DFT results

PBEsol+D3 predicts that tetragonal ZnBa2N2 in I4/mmm (biaxially strained by -2% in the (100) plane) has a computed min. direct gap of 0.297 eV.
SevenNet-l3i5 (machine-learned potential) gives tetragonal Mg2SSe in P-4m2 a volume per atom of 25.0 Å^3/atom.
r2SCAN+rVV10 gives tetragonal CdBi2 in I4/mmm a lowest optical-branch frequency at the BZ center (negative for an imaginary mode) of -34.72 1/cm.
PBE predicts that cubic C in Fd-3m (biaxially strained by -0.5% in the (001) plane) has a volume per atom of 5.7 Å^3/atom. Experimentally, unstrained C (Fd-3m) has a volume of 5.67 Å³/atom (313 K, diffraction).
PET-MAD-S 1.6 (machine-learned potential) predicts that trigonal SnInAg2 in P3m1 ((0001) in-plane biaxial strain of +1.6%, no out-of-plane cell relaxation) has an E_strain of 4.042 meV/atom and a mean in-plane normal stress in the tension-positive convention of 1.779 GPa.
LDA predicts that trigonal CrTaN2 in P-3m1 has a net magnetization of 0.00 Bohr magnetons per atom.
MACE-MPA-0 (machine-learned potential) gives cubic Zn2NiSc in Fm-3m a C11 of 83.26 GPa, a C12 of 92.04 GPa and a C44 of 54.91 GPa.
PBE+D3(BJ) gives β-BiI in C2/m (initial space group C2/m, form 1) a minimum distance from Bi to any other atom of 3.040 Å.
rev-vdW-DF2 gives β-SnS (under uniaxial strain of +1.2% in the [001] direction) a cell parameter a of 4.063 Å, a b-axis lattice constant of 11.50 Å, a c-axis length of 4.151 Å, a crystallographic density Dx of 5.165 g/cm^3, an avg. NN distance rNN of 2.601 Å and a minimum first-shell coordination distance d_min of S of 2.601 Å. As measured, unstrained SnS (herzenbergite, Pnma) has a density of 5.197 g/cm³ (calculated from X-ray cell).
PBE+D3(BJ) gives MgSnO2 in P4/nmm a computed energy gap of 1.50 eV.
PET-MAD-S 1.6+D3(BJ) (machine-learned potential) gives K5CuS3 in P-62m a lowest optical-branch frequency at the BZ center (negative for an imaginary mode) of 40.04 1/cm.
PBE gives Pb2SnTiO6 in P4mm a volume per atom of 13.8 Å^3/atom.